DFT results

r2SCAN run on NbCu2Al (space group P4mm, no. 99) finished: atomic volume = 13.9 Å³ per atom
r2SCAN+D3(BJ) run on CuInS2 (space group C2/m, no. 12) finished: atomic volume = 22.4 Å³ per atom; vs experiment: CuInS2 (I-42d): volume = 21.22 Å³/atom (diffraction)